MoCo3Si4 (R3, rhombohedral) / GFN1-xTB (tight binding) / Voigt–Reuss–Hill shear modulus: 22.23 GPa / VRH Young's modulus: 63.36 GPa / elastic tensor component C11: 185.4 GPa / elastic tensor component C12: 136.9 GPa / elastic tensor component C13: 115.7 GPa / elastic tensor component C33: 172.1 GPa
ordered Ba0.5Sr0.5Al2O4 (P-31m, trigonal) / SevenNet-l3i5 (machine-learned potential) / elastic tensor component C44: 41.17 GPa / Poisson's ratio (Hill): 0.284 / polycrystalline longitudinal elastic wave velocity vl: 6.295 km s⁻¹ / aggregate shear-wave velocity VS: 3.455 km s⁻¹ / Debye characteristic temperature from elastic data: 475.7 K
TiNbCo5Pt (Pmm2, orthorhombic) / PET-OMat-S (machine-learned potential) / bulk modulus: 192 GPa
LiS (Fm-3m, cubic) / HSE06 hybrid DFT / mean density of states in a window of roughly ±0.2 eV centred on EF: 0.700 states/eV per atom / average band velocity magnitude at EF: 6.084 10⁵ m/s
VCrMnGe (F-43m) / r2SCAN meta-GGA (remark: doubtful) / calculated band gap: 0.00 eV
ZnAl2SnN4 (P1, triclinic) / HSE06 hybrid DFT / configurational energy relative to the ordered Pm structure containing 46% unlike pairs: -6.281 meV per atom
ordered W1.5Mo0.5CuAl5 (P4/mmm, tetragonal), -1% equibiaxial strain in (001) / DFT (PBEsol) (remark: doubtful: the average over energy may be far from the value at the Fermi level itself, and can even change the other way) / mean density of states in a window of roughly ±0.4 eV centred on EF: 0.172 states/eV per atom
MnFeSe2 (P-4m2, tetragonal), uniaxial [001] strain of +3% / HSE06+D3(BJ) / mean density of states in a window of roughly ±0.2 eV centred on EF: 0.227 states/eV per atom / spin polarisation in the vicinity of the Fermi level: 88.57 % / largest atomic spin magnetic moment: 3.972 μB
zircon-type GdVO4, uniaxial [110] strain of +0.5% / r2SCAN meta-GGA (remark: doubtful) / hole effective mass (harmonic mean over directions): 7.380 m_e
MgCd2Cl6 (C2/m, monoclinic), at the lattice parameters of MgZn2Cl6 / vdW-DF2 / calculated band gap: 4.01 eV
Sr3Bi2S4Te2 (R-3m, rhombohedral) / rVV10 / heat of formation: -1.43 eV per atom
Cs2HfClBr5 (I4mm) / PET-OMat-S (machine-learned potential) / bulk modulus: 7 GPa
alpha-B (R-3m), +1.6% uniaxial strain along [11-20] / DFT-LDA / calculated band gap: 1.53 eV [expt.: unstrained B (phase not stated): band gap 1.55 eV (298 K)]
BeCu2PbSe4 (Aem2, orthorhombic) / HSE06 hybrid DFT (remark: doubtful: it includes the strain energy of another functional's geometry) / energy relative to the ordered I-42m structure: 6.803 meV per atom
FePd2PtNi4 (Pm) / EAM (force field) / V/N: 12.4 Å^3/atom
rhombohedral S (R-3), at 0.5 GPa / GW (G0W0@r2SCAN) / calculated band gap: 3.89 eV [expt.: S (Fddd) at ambient pressure: band gap 2.65 eV (direct)]
TiScO3 (Pm-3m) / DFT (PBEsol) / heat of formation: -2.82 eV per atom
Sb2Se2Te (R-3m, rhombohedral), uniaxial [11-20] strain of -1% / DD-RSH-CAM+SOC / calculated band gap: 0.52 eV
In2O3 (C2/m, monoclinic) / GLLB-SC / calculated direct gap Eg,dir: 2.247 eV [expt.: In2O3 (bixbyite, Ia-3): band gap 2.9 eV (direct)]
Li2ZnGeSe4 (I-42m, tetragonal) / mBJ / calculated band gap: 2.27 eV [expt.: Li2ZnGeSe4 (monoclinic, Pc): band gap 1.86 eV]
C4H16B5NO11 (P1, triclinic), +1.5% equibiaxial strain in (001) / rVV10 (remark: doubtful: the cell isn't fully relaxed) / V/N: 9.5 Å^3/atom [expt.: unstrained C4H16B5NO11 (P1): volume 9.50 Å³/atom (120 K, diffraction)]
ordered Hf0.5Zr0.25Ti0.25O2 (P-42m, tetragonal), +0.5% equibiaxial strain in (001) / DFT (PBEsol) / lattice parameter a: 5.051 Å / c-axis lattice parameter: 5.018 Å / crystal density: 8.095 g/cm^3 / ⟨dNN⟩: 1.994 Å / shortest Zr nearest-neighbour distance: 2.091 Å / first-shell Zr bond distance (max.): 2.327 Å
CaNi2GeSi (P4/nmm) / r2SCAN meta-GGA / elastic tensor component C44: 59.44 GPa / Poisson's ratio (Hill): 0.316 / polycrystalline longitudinal elastic wave velocity vl: 5.678 km s⁻¹ / aggregate shear-wave velocity VS: 2.945 km s⁻¹ / Debye characteristic temperature from elastic data: 393.3 K
ordered PbHg0.5Zn0.5S2 (R3m, rhombohedral) / r2SCAN meta-GGA / V/N: 28.2 Å^3/atom
Hf3Ru3GeSi2 (P-62m, hexagonal) / DFT (PBEsol) / elastic tensor component C33: 296.5 GPa / elastic tensor component C44: 126.4 GPa / Poisson's ratio (Hill): 0.282 / polycrystalline longitudinal elastic wave velocity vl: 5.576 km s⁻¹ / aggregate shear-wave velocity VS: 3.071 km s⁻¹ / Debye characteristic temperature from elastic data: 408.1 K
Ba2MnWO6 (I4/mmm, tetragonal) / DFT (PBEsol) (remark: not the ground state) / crystal density: 7.517 g/cm^3 / ⟨dNN⟩: 2.140 Å / lattice parameter a: 5.752 Å / c-axis lattice parameter: 8.139 Å / ⟨dNN⟩ (Ba site, 8-fold coordination): 2.878 Å
VNi7 (P-6m2), on the lattice of HfNi7 / MACE-MPA-0 (machine-learned potential) / Voigt–Reuss–Hill shear modulus: 69.12 GPa / VRH Young's modulus: 177.8 GPa / elastic tensor component C11: 250.1 GPa / elastic tensor component C12: 99.15 GPa / elastic tensor component C13: 73.02 GPa / elastic tensor component C33: 257.2 GPa
PtCoAl (P63/mmc, hexagonal) / HSE06 hybrid DFT / magnetization M: 0.54 μ_B/atom
TiVO3 (R3c, rhombohedral) / DFT (PBEsol) (remark: not the ground state; doubtful) / V/N: 9.8 Å^3/atom
VZnCd2Pb3 (C2/m, monoclinic) / DFT (PBEsol) (remark: not the ground state) / mean density of states in a window of roughly ±0.2 eV centred on EF: 0.854 states/eV per atom / spin polarisation in the vicinity of the Fermi level: 40.38 % / largest atomic spin magnetic moment: 2.450 μB
KNbS3 (Amm2, orthorhombic), uniaxial [001] strain of -3.6% / r2SCAN meta-GGA (remark: doubtful: it relaxed to a cell whose proportions differ from the given one's by over 8%) / V/N: 24.3 Å^3/atom
YSO (P1) / HSE06 hybrid DFT (remark: doubtful: it includes the strain energy of another functional's geometry) / heat of formation: -2.56 eV per atom